Simulation summary

When a 2D sheet of Sb₂Se₂Te is calculated with DFT-PBE (remark: doubtful), the ionization potential (IP) is 4.9 eV.
We ran HSE03 on the (010) surface of SnGeO4 (P21/c) (4.6 Å film) and found that its ionization potential (IP) is 9.2 eV.
We ran DFT-r2SCAN on a rock-salt lithium fluoride(110) slab (4.3 Å film) and found that its ionization potential (IP) is 7.2 eV. In the lab, LiF (Fm-3m) shows an ionisation energy of 12 eV (photoemission threshold, Eg + Ea).
We ran DFT-r2SCAN on an orthorhombic perovskite calcium titanate(001) slab (5.3 Å film) and found that its ionization potential (IP) is 6.3 eV.
We ran DFT-PBEsol on a thin film exposing the (112̄0) face of GaInNAs (about 7 Å thick (on the ordered crystal's own axes), with Sb for the outermost As) and found that its ionization potential (IP) is 4.4 eV.
When the (100) surface of Al5P2As3 (Imm2) (5.9 Å film) is calculated with DFT-PBEsol, the ionization potential (IP) is 5.4 eV.
When a zinc-blende ZnTe(110) slab (13.1 Å film) is calculated with DFT-PBEsol, the ionization potential (IP) is 5.2 eV. Measurements on it find an ionisation energy of 5.76 eV ((110) face).
When the (010) surface of NbVO5 (Cm) (9.3 Å film) is calculated with DFT-PBEsol, the ionization potential (IP) is 6.7 eV.